| Compound | Space group | Case | Theory | Remark | Mean electron effective mass [m_e] | experiment |
|---|---|---|---|---|---|---|
| Pb3S2Se | P-3m1 | - | RPBE | doubtful | 0.13 | - |
| Sb2S3 | R-3m | sheet, 1 layer | r2SCAN+D4 | - | 0.17 | - |
| NbTaSc₂O₈ | C222, No. 21 | - | DFT-r2SCAN | doubtful | 0.52 | - |
| MoSSe | C2/m, No. 12 | sheet, number of layers: 1 | BLYP | - | 0.54 | - |
| HfZrSiN4 | I212121 | - | DFT-PBEsol | - | 0.53 | - |
| NaLiI6O16 | P-4 | - | vdW-DF | - | 1.10 | - |
| Ge₄SnSiN₈ | P1, No. 1 | - | DFT (LDA) | - | 0.21 | - |
| SnGeSeTe | R3m, No. 160 | - | r2SCAN+rVV10 | - | 0.26 | - |
| Sb2Ge3O9 | P63/m | sheet, 2 layers | r2SCAN+rVV10 | - | 1.93 | - |
| AlGa₃ZnMgO₈ | R3m, No. 160 | - | DFT-PBEsol | - | 0.28 | - |
| CdZn₃Te₂Se₂ | Cmm2, No. 35 | - | DFT-r2SCAN | - | 0.11 | - |
| Ga₃InSeS₃ | P3m1, No. 156 | - | PBE+D3(BJ) | - | 0.17 | - |
| AlGa₂In₂P₅ | Cm, No. 8 | - | DFT-PBEsol | doubtful | 0.11 | - |
| Cs₂H₆SnO₆ | R-3, No. 148 | - | DFT (LDA) | - | 0.42 | - |
| Cs₃As₂I₉ | P-3m1, No. 164 | - | LAK | - | 0.25 | - |
| AlInO₃ | Cm, No. 8 | - | DFT (LDA) | - | 0.26 | - |
| SnGeS₂Se₂ | Pm, No. 6 | - | PBE+D3(BJ) | doubtful: the gap is so narrow that the bands may be inverted | 0.41 | - |
| CdInGaO4 | Imma | - | DFT-PBE | - | 0.16 | - |
| Pb2SSe | P3m1 | - | PBE+rVV10L | - | 0.28 | - |
| cadmium thiogallate | Ama2, No. 40 | - | DFT (LDA) | - | 0.21 | CdGa2S4 (I-4): electron mass 0.21 m_e (single crystal, along c, 10 K, analysis of measured exciton spectra) |
| 3R-MoS2 | R3m | sheet, 2 layers | DFT (LDA) | doubtful | 0.76 | - |
| W3S5Se | Cm | sheet, 2 layers | DFT-PBE | - | 0.31 | - |
| SnCdLa₂O₆ | P2₁/c, No. 14 | - | DFT-PBE | - | 0.62 | - |
| BiNbPb₄Sc₂O₁₂ | Pmm2, No. 25 | - | DFT-PBEsol | - | 0.57 | - |
| HgCd₃SeS₃ | Pm, No. 6 | - | PW91 | - | 0.06 | - |
| BiSb₅Te₉ | Cm, No. 8 | sheet, number of layers: 1 | DFT (LDA) | - | 0.09 | - |
| Ga4AlP4As | Cm | - | DFT-PBEsol | doubtful | 0.34 | - |
| B₁₂GeC₂ | Cm, No. 8 | - | DFT-PBEsol | - | 0.43 | - |
| GeSb2Se4 | R3m | - | rev-vdW-DF2 | doubtful: the gap is so narrow that the bands may be inverted | 0.15 | - |
| In₂NaKTe₄ | I422, No. 97 | - | mBJ | - | 0.33 | - |
| Ga₂InP₂As | Imm2, No. 44 | - | PW91 | - | 0.04 | - |
| Sn₂ZnCdO₆ | R3, No. 146 | - | DFT-r2SCAN | - | 0.21 | - |